With r²SCAN+U, we obtain for cesium iron molybdenum oxide (Cs$_6$FeMo$_2$O$_{10}$) (P-1) a volume per atom of 26.2 Å³ per atom.
With DFT-r2SCAN, we obtain for Ag$_2$Fe$_4$S$_5$Se$_2$ (C2) a volume per atom of 21.9 Å³ per atom.
With DFT-PBEsol, we obtain for sodium lithium yttrium phosphide (NaLi$_2$YP$_2$) (P-3m1) a volume per atom of 17.2 Å³ per atom.
With DFT-r2SCAN, we obtain for AgCuF3 (I4/mcm) a calculated E$_g$^dir of 1.16 eV.
Calculations on CaClO (R-3m) (spin polarisation off) with r²SCAN+rVV10 yield a volume per atom of 19.1 Å³ per atom.
Calculations on F$_8$MnSb (C2/c) with r²SCAN+U (remark: the magnetic order is undecided) yield a max. atomic moment of 3.15 μ_B, a spontaneous magnetization of 0.00 T and a lowest energy among non-FM spin configurations, referenced to FM of 0.0 meV per magnetic atom.
With DFT-PBEsol, we obtain for Ba3As2 (I-42d) a density ρ of 5.18 g/cc. When Ba3As2 (phase not stated) is measured, the density is 4.1 g/cm³ (288 K).
With DFT (LDA), we obtain for Heusler Co2NbAl (Fm-3m) a calculated band-gap energy of 0.00 eV.
With DFT-r2SCAN, we obtain for lithium silver oxide (LiAgO) (Cmme) a heat of formation of -1.05 eV/atom.
With r²SCAN+rVV10, we obtain for sodium calcium gallium nitride (NaCaGaN$_2$) (Ima2) a calculated E$_g$^dir of 2.26 eV.
With r²SCAN+U, we obtain for K4ScCr2F12 (Fdd2) a volume per atom of 15.0 Å³ per atom.
With DFT-r2SCAN, we obtain for O$_2$Pu$_2$S (P-3m1) a G of 45 GPa and a modulus of elasticity of 118 GPa.
With DFT-r2SCAN, we obtain for potassium lithium oxide (KLiO) (Cmce) a volume per atom of 14.5 Å³ per atom.
Calculations on MnSO4 (Cmcm) with DFT-r2SCAN yield a max. atomic moment of 4.20 μ_B, a spontaneous magnetization of 0.00 T and a lowest energy among non-FM spin configurations, referenced to FM of -9 meV per magnetic atom. Experiment gives it an ordered moment of 4.8 μB (orthorhombic, for Mn, 4.2 K).
Calculations on AgAl5S8 (C2/m) with DFT-r2SCAN yield a magnetic moment of 0.00 μB per atom.
Calculations on Gd$_6$Ir$_2$Al intermetallic (Immm) with DFT-r2SCAN yield a max. atomic moment of 7.21 μ_B, a spontaneous magnetization of 0.00 T, a magnitude of the spin polarization at the Fermi level of 0.0 % and a lowest energy among non-FM spin configurations, referenced to FM of -6 meV per magnetic atom.
With DFT-r2SCAN, we obtain for AsNa$_3$S$_4$ (P-42$_1$c) a heat of formation of -0.93 eV/atom.
With DFT-r2SCAN, we obtain for CoNi$_{14}$In$_7$ intermetallic (Cm) a heat of formation of -0.07 eV/atom.
Calculations on Cu2(AsO4)Br (P21/m) with r²SCAN+rVV10 yield a density ρ of 5.00 g/cc, an energy relative to competing phases of 56 meV per atom and a cohesive energy (E$_{coh}$) of 3.96 eV/atom.
Calculations on aragonite-type BO$_3$Sm with DFT-PBE (remark: 4f levels left out) yield a calculated E$_g$^dir of 4.74 eV.
Calculations on Gd$_6$GaSn intermetallic (Fm-3m) with DFT-r2SCAN yield a max. atomic moment of 7.59 μ_B, a spontaneous magnetization of 2.45 T, a magnitude of the spin polarization at the Fermi level of 35 % and a lowest energy among non-FM spin configurations, referenced to FM of 65 meV per magnetic atom.
Calculations on IKO$_4$ (I4$_1$/a) with G0W0 with spin-orbit coupling yield a calculated band-gap energy of 5.85 eV.
With DFT-HSE06, we obtain for lutetium copper selenide (LuCuSe$_2$) (P3m1) a calculated E$_g$^dir of 2.42 eV.
With DFT-HSE06, we obtain for F$_6$LiSb (R-3) a calculated band-gap energy of 7.79 eV.
With DFT-r2SCAN, we obtain for barium manganese cobalt arsenide (Ba$_2$Mn$_3$CoAs$_4$) (P4$_2$/nnm) a volume per atom of 22.8 Å³ per atom.
Calculations on MnCoRhIr intermetallic (P4/mmm) with DFT-r2SCAN yield a heat of formation of -0.17 eV/atom.
Calculations on weberite-type CrF$_7$Na$_2$Ni with r²SCAN+U (remark: the magnetic order is undecided) yield a max. atomic moment of 2.40 μ_B, a spontaneous magnetization of 0.09 T and a lowest energy among non-FM spin configurations, referenced to FM of -5 meV per magnetic atom.
With DFT-r2SCAN, we obtain for O$_5$SiSrTi (C2/c) a density ρ of 4.15 g/cc and a cohesive energy (E$_{coh}$) of 6.47 eV/atom.
Calculations on tantalum boride (Ta$_4$B$_{15}$) (P-6m2) with DFT-r2SCAN yield a magnetic moment of 0.00 μB per atom.
Calculations on cesium mercury chloride (CsHg$_2$Cl$_3$) (P4/mmm) with DFT-HSE06 yield a calculated band-gap energy of 1.95 eV.
Calculations on CaThNi$_4$ intermetallic (F-43m) with DFT-PBEsol yield a calculated band-gap energy of 0.00 eV.
With DFT-r2SCAN, we obtain for LaRu2P2 (I4/mmm) a K$_0$ of 126 GPa. Experimentally, it has a bulk modulus of 105 GPa (ThCr2Si2-type tetragonal (uncollapsed), single crystal, high-pressure single-crystal x-ray diffraction).